DFT results

B4PAsSb2 (space group No. 160), +1% axial strain in the [11-20] direction by DFT-HSE06 (remark: without LO-TO splitting) => ω_max(Γ) 776 1/cm
CdO (cadmium(II) oxide) (space group No. 156) by DFT-PBEsol => calculated band gap 0.0 eV; vs expt.: CdO (Fm-3m): band gap 0.8 eV
MnFe2Zn4 (space group R-3m) by DFT-r2SCAN => lowest optical phonon frequency at Γ (imaginary shown as negative) 53.22 1/cm
HfPd2O6 (space group No. 162) by AM05+U (remark: doubtful) => one-third of the trace of the high-frequency dielectric tensor 10.12, n_∞ (orientational average) 3.182
Li2GeN2 (space group No. 139) by PET-OMat-S (machine-learned potential) => single-crystal elastic constant C44 4.38 GPa, VRH Poisson's ratio 0.351
Ga3AlSbP3 (space group No. 6) by MACE-MPA-0 (machine-learned potential) => θ_D^el 345.7 K
HgN6 (space group No. 5), cell parameters taken from ZnN6 by DFT-HSE06 (remark: without LO-TO splitting) => ω_max(Γ) 2269 1/cm
Pt5AlSi (space group No. 123) by DFT-r2SCAN => density of states within about 0.2 eV of the Fermi energy 0.435 states/eV per atom